formula; symmetry; system; experiment; functional; remark; result
tetragonal CoNiSi4; P4/mmm, no. 123; -; -; r2SCAN meta-GGA; -; atomic volume 12.6 Å³/atom
hexagonal close-packed titanium; -; -; -; GFN1-xTB (tight binding); -; lowest ω_opt(Γ) (< 0 if imaginary) 152.0 cm^-1
perovskite cesium cadmium fluoride; -; -; -; GW (G0W0@PBE); -; calculated direct gap E_g,dir 7.415 eV
trigonal AlB2N2P; P3m1, no. 156; -; -; DFT (PBE); doubtful: the gap is so narrow that the bands may be crossed or inverted; calculated energy band gap 0.06 eV
tetragonal HgZn2SSe2; I-4m2, no. 119; -; -; HSE06@PBE; -; calculated energy band gap 1.38 eV
CsLaS2; R-3m; -; -; DFT (PBEsol); -; atomic volume 31.5 Å³/atom
2H-tin disulfide; P-3m1, no. 164; (0001) biaxial strain, ε = -0.5%; -; PBE+D3; -; electron band mass 0.43 mₑ
CrB-type CaSi; Cmcm; at 2 GPa; CaSi (Cmcm) at ambient pressure: volume = 24.22 Å³/atom (diffraction); r2SCAN meta-GGA; -; atomic volume 22.9 Å³/atom